Simulation summary

With AM05, we obtain for the (010) surface of IrNiSi2 (space group Pmc21) (17.9 Å film) a computed E_gap of 0.00 eV.
Calculations on Pb3S2Se (space group I4/mmm) with LAK yield a computed E_gap of 0.87 eV.
With optB88-vdW, we obtain for HfGeTi2O8 (space group P3) a computed E_gap of 3.46 eV.
With HSEsol, we obtain for orthorhombic Sr₂Si(010) surface (space group Pnma, No. 62) (10.3 Å film) a computed E_gap of 0.42 eV.
With vdW-DF-cx, we obtain for sodium sulfide (Na₂S₃) (space group Cmc2₁, No. 36) a computed E_gap of 1.18 eV.
In experiments on bulk Si3N4 (amorphous), the band gap is 5.0 eV (stoichiometric). With DFT (PBEsol), we obtain for the (0001) surface of beta-Si3N4 (space group P63/m) (4.4 Å film) a computed E_gap of 1.25 eV.
When Nb3Sb (Pm-3n) is measured, the band gap is 0 eV (a metal, no gap). With PW91, we obtain for Cr3Si-type Nb₃Sb a computed E_gap of 0.00 eV.
With revPBE, we obtain for ordered Si₀.₅Ge₀.₅O₂ (space group Cmmm, No. 65) a computed E_gap of 2.58 eV.
With DFT (r2SCAN), we obtain for WSiGe(0001) surface (space group P3₂12, No. 153) (8.9 Å film) a computed E_gap of 0.00 eV.
When ZnS0.5Te0.5 (alloy) is measured, the band gap is 2.36 eV. With HSE06@PBE, we obtain for Zn2STe (space group R3m) a computed E_gap of 1.14 eV.
With WC, we obtain for Sr3AsBr3 (space group Pm-3m) a computed E_gap of 1.47 eV.
With DFT-LDA, we obtain for a sheet of TaSnS4 (space group P2/m) (1 layer) a computed E_gap of 0.00 eV.